Sr2Ag2NiO2Se2 (I4/mmm): theory against experiment

### Lattice constant a
| source | value | notes |
|---|---|---|
| PBEsol | 3.957 Å | calculated |
| r2SCAN | 4.085 Å | calculated |
| lab | 4.094 Å | powder |